As measured, unstrained Se (P3221) has a smallest direct gap of 1.95 eV (at an unstated temperature). As measured, unstrained Se (trigonal, P3121) has a hole mass of 1.4 m_e (density-of-states). When trigonal Se [P3121, No. 152] (+1.5% shear, axes [11-20] and [0001]) is calculated with HSE06+D3, the theoretical Eg^dir is 2.394 eV, the directionally averaged hole effective mass (harmonic mean) is 0.502 m0, the median optical transition energy E_med is 4.973 eV, the strain-induced change in total energy is 0.245 meV per atom and the shearing stress is 0.215 GPa. We ran PBEsol on Br2 O6 Sr1 [C2/c, No. 15] and found that its theoretical Eg^dir is 4.005 eV. When Ba1 Cu1 Sc1 Se3 [Cmcm, No. 63] (uniaxial strain ε = -3% along [100]) is calculated with HSE06, the theoretical Eg^dir is 1.593 eV. We ran HSE06 on Ag3 Al2 In1 Se6 [I-4, No. 82] (external pressure of 2 GPa) and found that its theoretical Eg^dir is 1.877 eV. When Fr2TeCl6 [Fm-3m] (+1.6% biaxial strain in the (110) plane) is calculated with r²SCAN, the theoretical Eg^dir is 3.117 eV. Measurements on C40H60N2O6 (P-1) find an optical gap of 1.91 eV (film, optical absorption). When C40H60N2O6 [P-1, No. 2] (external pressure of 1 GPa) is calculated with N12-SX, the theoretical Eg^dir is 1.716 eV. We ran DD-RSH-CAM on Ga2 Mg1 N4 Sn1 [Pmm2, No. 25] (uniaxial strain ε = -3.6% along [010]) and found that its theoretical Eg^dir is 1.967 eV. Experimentally, unstrained GeO2 (rutile, P42/mnm) has a band gap of 4.68 eV (10 K, optical absorption). We ran PBEsol on rutile GeO2 [P42/mnm] (-0.5% uniaxial strain along [100]) and found that its theoretical Eg^dir is 1.576 eV. We ran MS0 on C6H4Br2O2Se [Pc, No. 7] and found that its theoretical Eg^dir is 3.582 eV. When ZrS2O6 [P-3m1] is calculated with HSE06+D3 (remark: doubtful: it relaxed to a cell whose proportions differ from the given one's by over 8%), the theoretical Eg^dir is 5.246 eV. When ordered PbS0.25Te0.75 [P4/mmm, No. 123] is calculated with HSE06, the theoretical Eg^dir is 0.591 eV. We ran HSE06 on ordered Mg0.4Zn0.6S0.2Se0.8 [R3m, No. 160] (+3% isotropic strain within the (10-10) plane) and found that its theoretical Eg^dir is 2.363 eV.